Computed values

Ag$_{2}$IBr [P4/nmm] was studied in GFN1-xTB (tight binding), where its volume equals 27.1 Å³/atom.
CrAlO$_{2}$Cl$_{2}$ [Pmm2] (uniaxial strain ε = +3% along [010]) was studied in rev-vdW-DF2, where its volume equals 15.6 Å³/atom.
InGa$_{2}$As$_{3}$ [I-4m2] ((001) plane strained biaxially by -0.8%) was studied in CHGNet 0.3.0 (machine-learned potential), where its volume equals 25.7 Å³/atom.
Ta2O5 [Pmmn] was studied in LDA, where its volume equals 13.5 Å³/atom. In experiments on Ta2O5 (Pmmm), the volume is 12.73 Å³/atom (diffraction).
rutile HfO$_{2}$ ((001) plane strained biaxially by +1.5%) was studied in LDA, where its volume equals 12.3 Å³/atom. Experiment gives unstrained HfO2 (P21/c) a volume of 11.53 Å³/atom (diffraction).
theta-CuGa$_{2}$ ((001) plane strained biaxially by -2.25%) was studied in PBE, where its volume equals 15.6 Å³/atom. Experiment gives unstrained CuGa2 (P4/mmm) a volume of 15.59 Å³/atom (diffraction).
Within PBEsol, Ga$_{2}$NSb [P3m1] is found to have a volume of 18.7 Å³/atom.
Within PBE+U, Rb$_{2}$V$_{2}$CrO$_{7}$ [P-42$_{1}$m] is found to have a volume of 19.5 Å³/atom.
Within rev-vdW-DF2, PdSeS [Pca21] is found to have a volume of 20.3 Å³/atom.
Within PBE, Sc$_{2}$O$_{3}$ [R-3c] (at p = 2 GPa) is found to have a volume of 11.7 Å³/atom. In the lab, Sc2O3 (Ia-3) at ambient pressure shows a volume of 11.89 Å³/atom (296 K, diffraction).
Within PBE, Al$_{8}$C$_{3}$Sn$_{3}$ [C2/m] is found to have a volume of 18.0 Å³/atom.
Within SevenNet-0 (machine-learned potential), GaInSb$_{2}$ [C2/m] is found to have a volume of 26.3 Å³/atom.
Pb$_{2}$ScNbO$_{6}$ [Pmm2] was studied in SevenNet-0 (machine-learned potential), where its volume equals 14.7 Å³/atom.
PbMg5S3Se3 [Cm] (at 4 GPa) was studied in MS2, where its volume equals 24.2 Å³/atom.
Within rigid-ion Morse (force field), GeSiO$_{4}$ [C2] (uniaxial strain ε = +4.5% along [001]) is found to have a volume of 19.4 Å³/atom.
Cu$_{3}$S$_{4}$ [Fd-3m] was studied in MACE-MPA-0 (machine-learned potential), where its volume equals 16.7 Å³/atom.